Simulation summary

Task: estimate the LDA (VWN) result for Bi2Sb4O8S in P-1 (remark: doubtful: it includes the strain energy of another functional's geometry).
Answer: energy of mixing from Bi6O8S and Sb6O8S in the R-3 structure 0.405 meV/atom

Q: What does r2SCAN meta-GGA give for monoclinic B3AlN3As in Cm?
A: The density of states within about 0.2 eV of the Fermi level is 0.012 states/eV per atom.

Task: estimate the DFT (PBEsol) result for tetragonal Ba2ZrGeO6 in P4/mmm (remark: doubtful).
Answer: hole mass (harmonic mean over directions) 1.186 m_e

Q: What does r2SCAN meta-GGA give for rhombohedral BeCd3TeS3 in R3m (on the lattice of BeHg3TeS3) (remark: without LO-TO splitting)?
A: The top optical phonon is 435 cm⁻¹.

Q: What does DFT (PBEsol) give for MgBeZn2O4 in I-42m?
A: The energy of formation is -2.06 eV per atom.

Task: estimate the DFT (PBEsol) result for AgTlTe in P4/nmm.
Answer: volume 27.9 Å³ per atom
In the lab, AgTlTe (Pnma) shows a volume of 27.44 Å³/atom (diffraction).

Q: What does GLLB-SC give for monoclinic HfSnSe3S in Cm?
A: The computed band gap is 1.24 eV.

Task: estimate the r2SCAN+D3(BJ) result for monoclinic selenium dioxide (SeO2) in C2/c (remark: doubtful: it relaxed to a cell whose proportions differ from the given one's by over 8%).
Answer: volume 14.9 Å³ per atom
Measurements on SeO2 (P42/mbc) find a volume of 14.58 Å³/atom (139 K, diffraction).